DFT results

| Crystal | Symmetry | Case | Method | Remark | Calculated band gap E<sub>g</sub> [eV] | observed |
|---|---|---|---|---|---|---|
| tetragonal thallium monoselenide | I4/mcm, no. 140 | - | DFT (r2SCAN) | - | 0.4 | band gap = 0.74 eV (298 K) |
| HfO<sub>2</sub> (hafnium dioxide) | - | (001) slab, about 8 Å thick, with Se for the outermost O | hybrid DFT (HSE06) | - | 1.8 | - |
| MgSiN<sub>2</sub> (magnesium silicon nitride) | R-3m, no. 166 | (10-10) surface plane, 4.1 Å film | HSEsol | doubtful: the step to a band edge, which was taken from another method's bands, may not hold here | 0.0 | bulk MgSiN2 (wurtzite-type superstructure, orthorhombic, Pna21): band gap = 5.6 eV (powder, X-ray absorption and emission spectroscopy) |
| Cs<sub>2</sub>TeCl<sub>6</sub> (cesium hexachlorotellurate) | Fm-3m, no. 225 | (111) surface plane, 17.4 Å film | HSE06@PBE | - | 3.2 | bulk Cs2TeCl6 (Fm-3m): optical gap = 3.15 eV (powder, 300 K, UV-vis absorption) |
| BN | F-43m | (110) surface, 16.6 Å film | PBE0@PBE | - | 4.7 | bulk BN (cubic (zincblende), F-43m): band gap = 6.0 eV (indirect) |
| Rb<sub>4</sub>PdPtC<sub>4</sub> | C2/m, no. 12 | - | HSE06@PBE | - | 2.2 | - |
| C54 titanium digermanide | - | - | SCAN | - | 0.0 | band gap = 0 eV (metallic, no gap) |
| CaMn<sub>5</sub>S<sub>6</sub> | C2/m, no. 12 | - | DFT (PBE) | not the ground state | 0.0 | - |
| Cd<sub>5</sub>SeTe<sub>4</sub> | Cm, no. 8 | - | TPSS | - | 0.7 | Cd5SeTe4 (alloy, F-43m): band gap = 1.43 eV (photoluminescence) |
| 4H-BaSrMn<sub>2</sub>O<sub>6</sub> | - | - | r2SCANh | not the ground state | 2.0 | - |
| wurtzite gallium antimonide(11-20) slab | - | 10.8 Å film | HSE06@PBE | - | 1.3 | GaSb (P63mc): band gap = 0.84 eV (nanostructure, monochromated valence EELS onset) |
| InGaN2 | P3m1 | (11-20) surface, 10.0 Å film | DFT (LDA) | - | 0.8 | In0.5Ga0.5N (alloy, wurtzite, P63mc): band gap = 1.75 eV (film, 295 K, optical absorption) |
| Li<sub>2</sub>HfWO<sub>6</sub> | R3, no. 146 | - | HSEsol | - | 4.3 | - |
| Cd<sub>5</sub>MgS<sub>5</sub>Se(10-10) slab | P31m, no. 157 | 6.2 Å film | r2SCAN+D3(BJ)-ATM | - | 2.6 | - |
| rock-salt tin monotelluride(001) slab | Fm-3m, no. 225 | 18.9 Å film | HSE03 | doubtful: the step to a band edge, which was taken from another method's bands, may not hold here | 0.4 | bulk SnTe (Fm-3m): band gap = 0.3 eV (0 K) |
| BaPbTi<sub>2</sub>O<sub>6</sub> | R3m, no. 160 | - | hybrid DFT (HSE06) | - | 3.5 | - |
| Zr<sub>2</sub>Rh(101) slab | I4/mcm, no. 140 | 6.3 Å film | DFT (PBEsol) | - | 0.0 | bulk Zr2Rh (I4/mcm): band gap = 0 eV (a metal, no gap) |
| rock-salt potassium iodide(001) slab | - | 7.0 Å film | HSE06@PBE | - | 5.0 | bulk KI (rocksalt, Fm-3m): band gap = 6.0 eV |
| rhombohedral ordered In0.5Ga0.5AlO3 | R3 | - | DFT (PBE) | - | 3.1 | - |
| LiAgF<sub>2</sub> | Pmn2<sub>1</sub>, no. 31 | - | DFT (PBEsol) | - | 1.1 | - |
| Cd<sub>2</sub>PI(11-20) slab | P3m1, no. 156 | 4.3 Å film | DFT (PBEsol) | - | 2.3 | - |
| Rh2O3(II)-type indium sesquioxide | - | - | PBE+D3(BJ) | - | 1.0 | In2O3 (Ia-3): band gap = 2.8 eV (indirect) |
| HfGeSi<sub>4</sub>N<sub>8</sub> | I-4, no. 82 | - | PW91 | - | 2.5 | - |
| RhGe | - | (001) film, about 10 Å thick | DFT (PBE) | - | 0.0 | - |